Simulation summary

Sr2GaVO6 (Fm-3m)
functional: TPSS
theoretical min. direct gap: 1.623 eV

orthorhombic ordered Sn0.2Ge0.1Si0.7 (Imm2, #44)
functional: PET-MAD-S 1.6 (machine-learned potential)
min. optical phonon freq. at Γ (imag. as negative): 61.55 cm-1

trigonal ZrMoN2 (P3m1, #156)
functional: PET-OMat-S (machine-learned potential)
remark: without LO-TO splitting
highest-frequency Γ mode without LO–TO splitting: 523 cm-1

HfZrSn2Se8, free-standing 2D crystal, -2.4% uniaxial strain along a shortest lattice vector
functional: PET-OMat-S (machine-learned potential)
strain-induced change in total energy: 4.385 meV atom⁻¹
σ_2D (uniaxial, tensile positive): -1.427 N/m

orthorhombic ordered Ga0.75Al0.25P (Amm2, #38), -0.75% biaxial strain in the (001) plane
functional: PBEsol
remark: without LO-TO splitting
highest-frequency Γ mode without LO–TO splitting: 441 cm-1

hexagonal tantalum(III) nitride (P-62m, #189)
functional: r2SCAN+rVV10
formation energy: -1.44 eV atom⁻¹
experiment: TaN (phase not stated): formation enthalpy -252 kJ/mol, or -1.31 eV/atom (298 K)

trigonal In2AlAsSb2 (P3m1, #156), on the lattice of Ga2AlAsSb2
functional: PBE+D3(BJ)
D(E) averaged from about 0.2 eV below to about 0.2 eV above E_F: 0.042 states/eV per atom

monoclinic Ga3ScO6 (Cm, #8), -3.6% biaxial strain in the (001) plane, other dimensions held
functional: PBE
electron effective mass: 0.32 mₑ

EuPt4Ga4 (P63/mmc)
functional: PBE+U
formation energy: -0.65 eV atom⁻¹

orthorhombic silicon(IV) oxide (Ima2, #46), +1.5% uniaxial strain along [100], other dimensions held
functional: non-SCC DFTB (tight binding)
strain-induced change in total energy: 1.172 meV atom⁻¹
tension-positive uniaxial stress: 1.535 GPa

tetragonal CuSn3O4 (P4mm, #99)
functional: LDA
D(E) averaged from about 0.2 eV below to about 0.2 eV above E_F: 0.214 states/eV per atom

rhombohedral CaMg (R-3m, #166), R-3m order
functional: PBE
D(E) averaged from about 0.4 eV below to about 0.4 eV above E_F: 0.954 states/eV per atom

m-Ni4B3
functional: PBEsol
average distance from the Ni site to the atoms in its nearest-neighbour shell: 2.079 Å

wurtzite gallium monophosphide, +4.5% biaxial strain in the (11-20) plane
functional: GFN1-xTB (tight binding)
min. optical phonon freq. at Γ (imag. as negative): 75.12 cm-1

tetragonal lithium metatantalate (P4/mbm, #127)
functional: PET-MAD-S 1.6 (machine-learned potential)
ΔE (vs. R3c phase): 109.0 meV atom⁻¹

cubic potassium silicofluoride, +1% biaxial strain in the (001) plane
functional: PET-OMat-S (machine-learned potential)
V/N: 15.8 Å^3/atom
experiment: unstrained K2SiF6 (Fm-3m): volume 14.99 Å³/atom (diffraction)

W2V2Se3Te5 (P3m1), spins ferromagnetic
functional: PBE
remark: doubtful: it includes the strain energy of another functional's geometry
formation energy: -0.30 eV atom⁻¹

trigonal elemental sulfur (P3121, #152), +0.8% biaxial strain in the (11-20) plane
functional: PBE+D3(BJ)
remark: without LO-TO splitting
highest-frequency Γ mode without LO–TO splitting: 463 cm-1
experiment: unstrained S (orthorhombic S8, Fddd): highest zone-centre phonon 470 cm⁻¹ (powder, Raman)

tetragonal DyYV2O8 (I-4, #82), on the lattice of YInV2O8
functional: r2SCAN0
theoretical band gap E_g: 5.05 eV

Ge2Bi2Te5 (Cm), +3% biaxial strain in the (010) plane, other dimensions held
functional: PET-OMAD-S (machine-learned potential)
strain-induced change in total energy: 11.86 meV atom⁻¹
avg. in-plane stress (+ = tension): 1.794 GPa

In2GaAlS6 (P-6m2), at 1 GPa
functional: HSE06@PBE
theoretical band gap E_g: 1.37 eV

Ge2SSe, sheet, +0.5% biaxial strain in its plane
functional: HSE06
theoretical min. direct gap: 1.561 eV

monoclinic Ta5MoC6 (C2/m, #12), at 20 GPa
functional: PBEsol
D(E) averaged from about 0.4 eV below to about 0.4 eV above E_F: 0.324 states/eV per atom

hexagonal PbCdSSe (P63mc, #186), -2.25% uniaxial strain along [0001], other dimensions held
functional: PBE
remark: without LO-TO splitting
highest-frequency Γ mode without LO–TO splitting: 212 cm-1

VSeTe, free-standing 2D crystal, +3% uniaxial strain in its plane, at right angles to a shortest lattice vector
functional: SevenNet-l3i5 (machine-learned potential)
strain-induced change in total energy: 4.681 meV atom⁻¹
σ_2D (uniaxial, tensile positive): 1.453 N/m

tetragonal Sr2PbSnO6 (I4/m, #87)
functional: r²SCAN
electron effective mass: 0.29 mₑ

WIrO4 (Pmmm)
functional: PBE
V/N: 11.3 Å^3/atom

trigonal GaIn5N6 (P3m1, #156), +3% biaxial strain in the (11-20) plane
functional: PBE
out-of-plane strain normal to (11-20): -2.168 %

TiIrBr6 (C2)
functional: PET-OMat-S+D3(BJ) (machine-learned potential)
V/N: 26.6 Å^3/atom

monoclinic Al2Ga2NAs3 (Pm, #6)
functional: vdW-DF-cx
theoretical band gap E_g: 0.00 eV

hexagonal cobalt monoselenide (P63/mmc, #194), +1% uniaxial strain along [0001]
functional: CHGNet 0.3.0 (machine-learned potential)
remark: doubtful: it relaxed to a cell whose proportions differ from the given one's by over 8%
strain-induced change in total energy: 0.639 meV atom⁻¹
tension-positive uniaxial stress: 1.226 GPa

rhombohedral BaSc2HfO6 (R32, #155)
functional: PBE
theoretical band gap E_g: 2.78 eV